Computed values

Ti₂Al intermetallic (Cmcm) | WC | volume: 16 Å^3/atom
platinum germanide (Pt₇Ge) (Fm-3m), +2% uniaxial deformation along [110] | PET-OMat-S (machine-learned potential) | volume: 16 Å^3/atom
Sn4Ga2S (C2/m) | r²SCAN | mean radius of the first coordination shell around the tin site: 2.826 Å
scandium hafnium zirconium nitride (Sc₂Hf₅ZrN₈) (I4/mmm) | r²SCAN | volume: 12 Å^3/atom
Ba2Mn2Rh2As3P (C2), at 3 GPa | GGA-PBEsol | DOS within ~0.2 eV of E_F: 0.548 states/eV per atom
sodium silver carbide (NaAgC₂) (P4₂/mmc) | TASK | effective mass of electrons: 0.30 m_0
Ti₂WMoCo₈ intermetallic (P3m1), strained +1.8% in shear between [0001] and [1-100] | r²SCAN (remark: doubtful) | nearest-neighbor distance averaged over all atoms: 2.441 Å | minimum first-shell distance around Co: 2.312 Å | longest Co–neighbour distance in the first coordination sphere: 2.403 Å
PdNi2InSb (P3m1), +3% biaxial strain in the (0001) plane, other dimensions held | LAK | DOS within ~0.2 eV of E_F: 0.536 states/eV per atom
rubidium monouranate (Rb₂UO₄) (Cmmm) | GGA-PBEsol | formation energy from the elements: -2.6 eV/atom; vs lab value: Rb2UO4 (I4/mmm): formation enthalpy -2.847 eV/atom (298.15 K, solution calorimetry)
AgCd₂SbSe₄ (Cm) | PET-OMat-S (machine-learned potential) | volume: 30 Å^3/atom
niobium selenide (Nb₂Se) (P4/nmm) | rev-vdW-DF2 (remark: doubtful: it includes the strain energy of another functional's geometry) | formation energy from the elements: -0.5 eV/atom
hafnium indium carbide (Hf₄InC₃) (P6₃/mmc) | r²SCAN | formation energy from the elements: -1.0 eV/atom
HfZr2C2 (Immm) | SevenNet-0 (machine-learned potential) | polycrystalline shear modulus in the Voigt-Reuss-Hill approximation: 67.66 GPa | isotropic Young's modulus in the Voigt–Reuss–Hill (VRH) scheme: 178.1 GPa | Poisson's ratio ν_H in the Hill approximation: 0.316 | polycrystalline longitudinal sound velocity: 5.560 km s⁻¹ | transverse wave speed c_T in a polycrystalline solid: 2.884 km s⁻¹ | Debye temperature from elastic constants: 383.7 K
AlGa₄Sb₃As₂ (R3m) | GGA-PBEsol | DOS within ~0.2 eV of E_F: 0.036 states/eV per atom
Ba₃AlO₄F (I4/mcm) | SevenNet-l3i5 (machine-learned potential) (remark: without LO-TO splitting) | highest optical phonon frequency at Γ: 671 cm^-1
K₃TaSeTe₃ (R3m), -1% uniaxial deformation along [0001] | GGA-PBEsol | reciprocal of the direction-averaged inverse hole effective mass: 0.645 m_0 | energy difference ΔE with respect to the unstrained lattice: 0.254 meV atom⁻¹ | axial stress under uniaxial loading (tensile positive): -0.218 GPa
ZnSbAs (P3m1), ε_biax = -1.5% in the (0001) plane | r²SCAN | DOS within ~0.2 eV of E_F: 0.347 states/eV per atom | mean carrier speed at the Fermi energy: 9.860 10⁵ m/s | energy difference ΔE with respect to the unstrained lattice: 3.612 meV atom⁻¹ | mean biaxial stress (tension positive): -1.755 GPa
Hf₃Pd₂Al₃ intermetallic (P-62m), -3% strain along [1-100], no Poisson relaxation | r²SCAN | DOS within ~0.2 eV of E_F: 0.512 states/eV per atom
Mn₂ReAl₅ intermetallic (Amm2) | GGA-PBEsol | calculated VBM–CBM gap: 0.0 eV
Ge₄SSe₆Te (P3m1), with the lattice vectors of Pt₄SSe₆Te | DFT-LDA | DOS within ~0.4 eV of E_F: 0.469 states/eV per atom
ZnSiPAs (Cc) | GGA-PBEsol | lowest zone-center optical phonon frequency (negative if imaginary): 83.87 cm^-1
titanium molybdenum tantalum oxide (TiMoTaO₆) (P-31c) | SevenNet-0 (machine-learned potential) (remark: without LO-TO splitting) | highest optical phonon frequency at Γ: 674 cm^-1
kappa-aluminum(III) oxide | r²SCAN | volume: 9 Å^3/atom; vs lab value: volume 8.97 Å³/atom (diffraction)
barium copper cadmium sulfide (Ba₂Cu₂Cd₂S₅) (C2/m) | PBEsol+D3(BJ) | effective mass of electrons: 0.45 m_0
titanium molybdenum tantalum silicide (TiMo₂TaSi₄) (Pmm2), under biaxial strain of +2.4% in the (100) plane, other dimensions fixed | GGA-PBEsol | mean biaxial stress (tension positive): 9.612 GPa
Mn₃Fe₃PtNi intermetallic (P4mm) | r²SCAN | a: 3.789 Å | lattice parameter c: 7.448 Å | mass density: 9.104 g/cc | nearest-neighbor distance averaged over all atoms: 2.616 Å
Pt2NiCu9 (Cmmm) | GGA-PBEsol | formation energy from the elements: -0.1 eV/atom
Ge₃Si₂C (P3m1), at 8 gigapascals | r²SCAN | volume: 17 Å^3/atom
barium lanthanum cobalt oxide (Ba₂LaCo₃O₇) (P1) | PBE+U | magnetic moment per atom: 0.6 μ_B/atom
theta-tantalum(III) nitride, strained +2.25% in shear between [1-100] and [11-20] | HSE | calculated VBM–CBM gap: 0.0 eV; vs lab value: unstrained TaN (ε, hexagonal B35): band gap 0 eV (a metal, no gap)
Fe₂CrCSn (P4/mmm) | r²SCAN | volume: 12 Å^3/atom
IrGa₂ intermetallic (Fm-3m) | rev-vdW-DF2 (remark: doubtful: it includes the strain energy of another functional's geometry) | formation energy from the elements: -0.3 eV/atom